Simulation summary

Task: estimate the HSE06 result for hexagonal AgGeSb [P63mc, no. 186].
Answer: atomic volume 23.9 Å³ per atom

Q: What does PBEsol give for HgZn7S6Te2 [P3m1] (+2% biaxial strain in the (0001) plane)?
A: The atomic volume is 22.6 Å³ per atom.

Task: estimate the r2SCAN-L result for TaP [R3m].
Answer: atomic volume 16.1 Å³ per atom

Task: estimate the PBEsol result for Si-III.
Answer: atomic volume 18.0 Å³ per atom
In experiments on Si (Ia-3), the volume is 18.26 Å³/atom (diffraction).